{"compound": "Ba₃O₉Ti₂Zr", "space_group": "Pmm2", "method": "DFT (LDA)", "calculated band gap [eV]": 2.0}
{"compound": "Ba2SrCl6", "space_group": "P-62m", "method": "hybrid DFT (HSE06)", "volume [Å³/atom]": 28}
{"compound": "Al₂Nb₃", "space_group": "P4/mbm", "method": "PET-MAD-S 1.6 (machine-learned potential)", "bulk modulus [GPa]": 146}
{"compound": "AlBa₂BiO₆", "space_group": "I4/mmm", "system": "with the lattice vectors of Sr₂AlBiO₆", "method": "B3PW91", "calculated band gap [eV]": 2.3}
{"compound": "BiGa₄P₃", "space_group": "I4̄2m", "method": "SOGGA11", "formation energy [eV/atom]": -0.2}
{"compound": "As₃Ba₅", "space_group": "P6₃/mcm", "system": "+3% equibiaxial strain in (0001)", "method": "DFT (r2SCAN)", "volume [Å³/atom]": 39}
{"compound": "delafossite CuInO2", "space_group": "R-3m", "system": "+2.25% shear strain between [0001] and [11-20]", "method": "PBEsol+D3", "remark": "doubtful: the gap is so narrow that the bands may be inverted", "mean electron effective mass [m_e]": 0.45}
{"compound": "SiTe₂", "space_group": "I4/mcm", "method": "hybrid DFT (HSE06)", "density of states within about 0.2 eV of the Fermi level [states/eV per atom]": 0.189}
{"compound": "AmCl₂", "space_group": "P2₁/c", "method": "DFT-PBEsol", "elastic Debye temperature [K]": 147.1}
{"compound": "MgO₄W", "space_group": "I4₁/a", "method": "LC-ωPBE", "calculated band gap [eV]": 9.9, "expt.": "MgO4W (P2/c): optical gap = 4.17 eV (at an unstated temperature, by ultraviolet–visible spectroscopy, on a sample made by solid-state reaction)"}
{"compound": "Ca₅SrTe₆", "space_group": "C2/m", "method": "PET-MAD-S 1.6 (machine-learned potential)", "volume [Å³/atom]": 33}
{"compound": "CrIr4", "space_group": "I4/m", "method": "SevenNet-l3i5 (machine-learned potential)", "lowest optical phonon at the zone centre (negative if imaginary) [cm⁻¹]": 100.8}
{"compound": "B₂GaLaO₆", "space_group": "R3̄", "method": "SevenNet-0 (machine-learned potential)", "lowest optical phonon at the zone centre (negative if imaginary) [cm⁻¹]": 109.3}
{"compound": "ordered BaIn₀.₅Al₀.₅", "space_group": "R3m", "method": "DFT (r2SCAN)", "formation energy [eV/atom]": -0.4}
{"compound": "In2Al4N3Sb3", "space_group": "Cm", "method": "DFT (r2SCAN)", "mean distance from the Sb site to its 4 nearest neighbours [Å]": 2.903}
{"compound": "ordered AgIn₀.₅Ga₀.₅Se₂", "space_group": "I4̄", "method": "evGW0@PBEsol", "calculated smallest direct gap [eV]": 2.532, "expt.": "AgIn0.5Ga0.5Se2 (alloy, I-42d): band gap = 1.4 eV (optical transmission edge)"}
{"compound": "Bi₂K₂Rb₂Zn", "space_group": "R3̄m", "method": "PET-OMat-S (machine-learned potential)", "lowest optical phonon at the zone centre (negative if imaginary) [cm⁻¹]": 17.20}
{"compound": "Mo₂N₂RuV", "space_group": "Amm2", "method": "HISS", "volume [Å³/atom]": 11}
{"compound": "Mn3Cr5Fe3Si5", "space_group": "R3m", "system": "-3% biaxial strain in the (0001) plane", "method": "r²SCAN+rVV10", "spin polarisation near the Fermi level [%]": -34.40, "largest spin moment on one atom [μB]": 1.711}
{"compound": "BaGeNa₂SSe₃", "space_group": "P1", "method": "GW (G0W0@r²SCAN)", "calculated smallest direct gap [eV]": 3.481}
{"compound": "AgBaHfKS₄", "space_group": "P4̄2c", "method": "DFT (r2SCAN)", "onset of strong absorption (10 per μm) [eV]": 3.166, "reflectance at 589 nm [%]": 18.87, "refractive index at 589 nm": 2.533, "extinction coefficient at 589 nm": 0.078, "refractive index at 193 nm": 1.972, "extinction coefficient at 193 nm": 1.317}
{"compound": "Cl₄Si", "space_group": "I4̄3m", "method": "MACE-MPA-0+D3(BJ) (machine-learned potential)", "volume [Å³/atom]": 36}
{"compound": "CdNi₇", "space_group": "Fm3̄m", "method": "DFT-PBEsol", "density [g/cm³]": 9.538, "mean distance to the nearest neighbour [Å]": 2.525, "lattice constant a [Å]": 7.143, "mean distance from the Cd site to its 12 nearest neighbours [Å]": 2.525}
{"compound": "ordered Zr₀.₅Ti₀.₅SeTe", "space_group": "P3m1", "method": "r²SCAN+rVV10", "calculated band gap [eV]": 0.0}